Simulation summary

AlBN₂ (space group P3m1)
functional: r2SCAN
theoretical smallest direct gap: 5.675 eV

In₂Al₂NAs₃ (space group Cmmm)
functional: r2SCAN
formation energy: 0.08 eV/atom

Cu₅PdNi₂ (space group I4/mmm)
functional: SevenNet-l3i5 (machine-learned potential)
elastic constant C44: 83.28 GPa
Poisson's ratio (Hill average): 0.361
longitudinal speed of sound in a polycrystal: 5.048 km/s
transverse speed of sound in a polycrystal: 2.353 km/s
elastic Debye temperature: 344.5 K

C4N5S3 (space group P-1), at 4 GPa
functional: r²SCAN+D3(BJ)-ATM
volume: 11.8 Å³/atom
observed: C4N5S3 (P-1) at ambient pressure: volume = 13.91 Å³/atom (293 K, diffraction)

ZrCo6Ge4Si2 (space group P-6m2)
functional: LDA
density of states within about 0.4 eV of the Fermi level: 0.702 states/eV per atom

C4H6Cl10Si4 (space group P-1), at 8 GPa
functional: r²SCAN+D3(BJ)
lattice constant a: 5.573 Å
lattice constant b: 7.345 Å
lattice constant c: 8.281 Å
density: 2.582 g/cm³
mean distance to the nearest neighbour: 1.600 Å
shortest distance from H to its first shell of neighbours: 1.088 Å
observed: C4H6Cl10Si4 (P-1): a = 6.19, b = 8.397, c = 9.041 Å (single crystal, 293 K, single-crystal X-ray diffraction, on the paper's own axes)

VNbO₄ (space group I-4m2)
functional: PBEsol
density of states within about 0.2 eV of the Fermi level: 0.582 states/eV per atom
spin polarisation near the Fermi level: 90.03 %
largest spin moment on one atom: 1.646 μB
energy relative to the P-421m structure: 58.30 meV/atom

MnIr2Zn (space group Fm-3m)
functional: WC
remark: not the ground state
density of states within about 0.2 eV of the Fermi level: 0.668 states/eV per atom
mean Fermi velocity: 2.764 10⁵ m/s
spin polarisation near the Fermi level: 89.20 %
largest spin moment on one atom: 2.872 μB

Sr₃In₂O₅Se (space group P4/mmm)
functional: SevenNet-0 (machine-learned potential)
formation energy: -2.05 eV/atom

Cs₂USe₄ (space group I4/mmm)
functional: SevenNet-0 (machine-learned potential)
shear modulus (Hill average): 6.12 GPa
Young's modulus (Hill average): 16.86 GPa
elastic constant C11: 60.75 GPa
elastic constant C12: 10.37 GPa
elastic constant C13: 10.63 GPa
elastic constant C33: 31.35 GPa

GaAl₄BP₆ (space group Cm), uniaxial strain ε = +1% along [010]
functional: GFN1-xTB (tight binding)
energy relative to the unstrained cell: 0.666 meV/atom
uniaxial stress, positive in tension: 1.069 GPa

SnSbF5 (space group P1), on the lattice of GeSbF5
functional: HSE06
theoretical band gap: 5.08 eV

Al₂Se₃ (space group Pna2₁), at 3 GPa
functional: SCAN
theoretical smallest direct gap: 1.415 eV
observed: Al2Se3 (defect wurtzite, P63mc) at ambient pressure: band gap = 3.1 eV (300 K)

ZrTaN₂ (space group Pmma), keeping the TaNbN₂ lattice
functional: PBEsol
density of states within about 0.2 eV of the Fermi level: 0.333 states/eV per atom

BaSrScRuO₆ (space group F-43m)
functional: r²SCAN+rVV10
remark: not the ground state
formation energy: -2.83 eV/atom

NaRhF₆ (space group R-3), under biaxial strain of -0.5% in the (0001) plane
functional: PBEsol
magnetic moment: 0.25 μB/atom

fcc Ar (space group Fm-3m)
functional: r²SCAN+rVV10
theoretical smallest direct gap: 9.547 eV
observed: band gap = 14.19 eV (fcc)

Bi₂O₂Se (space group I4/mmm), -2.4% uniaxial deformation along [100], cell otherwise fixed
functional: revPBE0
theoretical band gap: 1.92 eV

FeNi6Ge (space group P4/mmm), +1.6% uniaxial strain along [001]
functional: SCAN
theoretical band gap: 0.00 eV

In₅N₂Sb₃ (space group Imm2), uniaxial strain ε = -0.8% along [010]
functional: LDA
density of states within about 0.2 eV of the Fermi level: 0.242 states/eV per atom

Pt₅Cu (space group Cmmm)
functional: PBEsol
formation energy: -0.07 eV/atom

Mn₂Zr₂CSi₂ (space group I4/mmm)
functional: r2SCAN
remark: doubtful
formation energy: -0.65 eV/atom

MoRu₃Si₂ (space group P4/mmm)
functional: PBEsol
volume: 13.0 Å³/atom

In₄Ga₃AlP₈ (space group P-4m2)
functional: HSE06
theoretical smallest direct gap: 1.960 eV
median energy of the optical transitions: 5.157 eV

Sr2YBiO2Te3 (space group Cm)
functional: r2SCAN
volume: 28.1 Å³/atom

BaGaCuS₃ (space group Cmcm)
functional: PET-MAD-S 1.6 (machine-learned potential)
remark: without LO-TO splitting
highest zone-center phonon: 306 cm-1

K₂In (space group P6/mmm)
functional: LAK
volume: 41.7 Å³/atom

CoSiPt4 (space group Cmmm)
functional: AM05
density of states within about 0.2 eV of the Fermi level: 0.784 states/eV per atom
spin polarisation near the Fermi level: -27.74 %
largest spin moment on one atom: 1.422 μB

In₂TeSe (space group P3m1)
functional: evGW0@r²SCAN
theoretical smallest direct gap: 1.013 eV

TiSi2-type RuAl₂, +2% equibiaxial strain in (001), other strain components zero
functional: TASK
theoretical smallest direct gap: 1.382 eV

Sr₄AsBr₅ (space group C2/m)
functional: PBEsol
lowest optical phonon at the zone centre (negative if imaginary): 27.96 cm⁻¹

C₁₄H₈CuAs₆O₂ (space group P-1), at 3 GPa
functional: HSE06+D3(BJ)
density of states within about 0.4 eV of the Fermi level: 0.072 states/eV per atom